DFT results

WNb2C2Si (P6_3/mmc)
functional: HSE06 hybrid DFT
softest optical mode frequency at q = 0 (negative if unstable): 58.68 1/cm

aluminum nitride AlN (F-43m)
functional: HSE06 hybrid DFT
average volume per atom: 10 A^3/atom
experimental value: AlN (P63mc): volume 10.43 Å³/atom (diffraction)

strontium zirconium oxide SrZrO3 (Pnma), +2% biaxial strain in the (001) plane, other dimensions held
functional: GW (G0W0 from r2SCAN)
calculated Eg^dir: 5.341 eV

NiAuIn (F-43m)
functional: r2SCAN meta-GGA
electron-phonon coupling constant λ: 0.294
mean free path of electrons at 300 K: 13.30 nm

Ta-Hf-Mo-Rh compound TaHfMoRh (P4mm)
functional: vdW-DF3-opt2
DOS within ~0.2 eV of EF: 0.514 states/eV per atom

FrMnCl3 (P63/mmc)
functional: DFT (PBEsol)
remark: not the ground state
G_VRH: 7.39 GPa
aggregate Young's modulus Y (VRH): 19.23 GPa
elastic stiffness constant C11: 27.23 GPa
elastic stiffness constant C12: 10.16 GPa
elastic stiffness constant C13: 6.02 GPa
elastic stiffness constant C33: 48.09 GPa

scandium tantalum carbide ScTaC2 (R-3m)
functional: HSE06 hybrid DFT
calculated E_gap: 0.0 eV

Ga6N2P2SbAs (P1)
functional: DFT (PBEsol)
average volume per atom: 18 A^3/atom